Calculations on the (001) surface of BaSi2 in P4332 (8.3 Å film) with r2SCAN+SOC (remark: doubtful: it includes the strain energy of another functional's geometry) yield a surface energy of 0.77 J/m2.
Calculations on Sn substituting for Ge in Ta2Ge in I4/mcm (25% Sn) with optB86b-vdW yield a density of electronic states g(E) within roughly 0.4 eV on either side of the Fermi level of 0.628 states/eV per atom.
With hybrid DFT (HSE06), we obtain for a SnTa8(100) slab in I4/mmm (t_film = 14.7 Å) (remark: doubtful: it includes the strain energy of another functional's geometry) a surface energy of 3.18 J/m2.
With hybrid DFT (HSE06), we obtain for a (110) film of Zr2MnRh (about 11 Å thick) a density of electronic states g(E) within roughly 0.2 eV on either side of the Fermi level of 0.504 states/eV per atom, a spin polarization near E_F of -16.33 % and a max. atomic spin moment m_s of 3.795 μ_B.
Calculations on M'-type O4TaY with evGW0@r2SCAN yield a theoretical largest E_g near the Fermi energy of 6.299 eV and a theoretical HOMO-LUMO gap of 6.299 eV. When it is measured, the optical gap is 5.1 eV (at an unstated temperature, from absorption and luminescence, on a powder).
With hybrid DFT (HSE06), we obtain for stannite Cu2SiTe4Zn in I-42m a theoretical largest E_g near the Fermi energy of 1.047 eV and a theoretical HOMO-LUMO gap of 1.047 eV. In experiments on it, the band gap is 1.47 eV (stannite, 300 K, direct).
Calculations on bismuth incorporated on the silicon sublattice (site 1 of 2) in ordered Ge0.6Si0.4 in I-4m2 (1 out of 20) with DFT-PBEsol yield a theoretical largest E_g near the Fermi energy of 0.349 eV and a theoretical HOMO-LUMO gap of 0.000 eV. In the lab, Ge0.6Si0.4 (alloy, amorphous) shows an optical gap of 1.41 eV (film, hydrogenated alloy).
Calculations on a neutral magnesium antisite on the palladium site in CuMgO4Pd in Imma (relative to the pure elements, supercell of 28 atoms) with MS-PBEl (remark: doubtful: it includes the strain energy of another functional's geometry) yield a formation enthalpy of -3.79 eV.
Calculations on an I2RbTl(11-20) slab in R3m (t_film = 9.8 Å) with DFT-PBEsol yield a surface energy of 0.14 J/m2.
Calculations on chlorine incorporated on the arsenic sublattice in B8 AlAs (1 out of 18) with hybrid DFT (HSE06) yield a substitution energy of -1.03 eV.
Calculations on a 2D form of GeS2Se4Sn2 in C2/m (layer count 2) with HSE06+D3 yield a valence band maximum below the vacuum level of 6.48 eV.
With DFT-PBEsol, we obtain for gallium incorporated on the aluminum sublattice in Al2Sc9Zr in P4/mmm (1 out of 4) a substitution energy of -0.31 eV.
Calculations on a neutral carbon vacancy in CFe2Ge2LaY in Cm (relative to the pure elements, supercell of 28 atoms) with DFT (r2SCAN) (remark: doubtful) yield a formation enthalpy of 0.45 eV.
Calculations on MnAl in P4/mmm with mBEEF yield a density of electronic states g(E) within roughly 0.2 eV on either side of the Fermi level of 0.488 states/eV per atom, a mean Fermi speed of 4.964 10⁵ m/s, a spin polarization near E_F of -47.20 % and a max. atomic spin moment m_s of 2.636 μ_B. Experiment gives MnAl (τ, P4/mmm) an ordered moment of 1.94 μB (for Mn).
Calculations on a neutral F vacancy (site 1 of 3) in FrY2F7 in Cmmm (30-atom cell) with DD-RSH-CAM yield a theoretical largest E_g near the Fermi energy of 7.745 eV, a theoretical HOMO-LUMO gap of 3.236 eV, a net spin magnetisation per cell of 1 μ_B and a max. atomic spin moment m_s of 0.045 μ_B.
With HISS, we obtain for a Co3IrRu(010) slab in Imm2 (t_film = 7.1 Å) a magnetic moment of 1.81 μB per atom.
Calculations on the (110) surface of CaNiIn4 in Cmcm (8.5 Å film) with DFT (r2SCAN) yield a mean distance to the closest neighbouring atom of 2.733 angstrom, a film thickness measured between the outermost atomic centers of 7.816 angstrom and a shortest interatomic contact of 2.542 angstrom.
With DD-r2SCANH, we obtain for a neutral silicon vacancy in CaF6Si in R-3 (cell size N_atoms = 32) a theoretical HOMO-LUMO gap of 6.680 eV, a net spin magnetisation per cell of 4 μ_B and a max. atomic spin moment m_s of 0.675 μ_B.
With BEEF-vdW, we obtain for GeLa2Pt2Si3 in Amm2 (remark: doubtful: it includes the strain energy of another functional's geometry) a mixing energy relative to LaPtSi2 and LaPtGe2 in the Cmcm structure of -18.35 meV/atom.
Calculations on P2PbSe6Sn2 in P-3 with TM (remark: doubtful: the cell isn't fully relaxed) yield a m_e* of 0.36 m0.
With SOGGA, we obtain for the (11-20) surface of LaNiO6I in P312 (5.2 Å film) (remark: doubtful: it includes the strain energy of another functional's geometry) a surface energy of 0.81 J/m2.
Calculations on a neutral Ti vacancy (site 1 of 2) in TaTi3C4 in Cmmm (32-atom cell) with DFT (r2SCAN) (remark: doubtful: the cell's symmetry or starting geometry may have kept it from a lower structure) yield a mean radial displacement of the defect's first coordination shell (positive outward) of 0.066 angstrom and a greatest distance moved by any host atom of 0.078 angstrom.
With DFT (LDA), we obtain for an AlRu3Sc2(010) slab in Cmmm (t_film = 13.1 Å) (remark: doubtful: it includes the strain energy of another functional's geometry) a surface energy of 2.31 J/m2.
Calculations on a neutral carbon interstitial defect in Al3La2Zn5 in P-4m2 (cell size N_atoms = 30) with DFT (r2SCAN) yield a density of electronic states g(E) within roughly 0.4 eV on either side of the Fermi level of 0.391 states/eV per atom.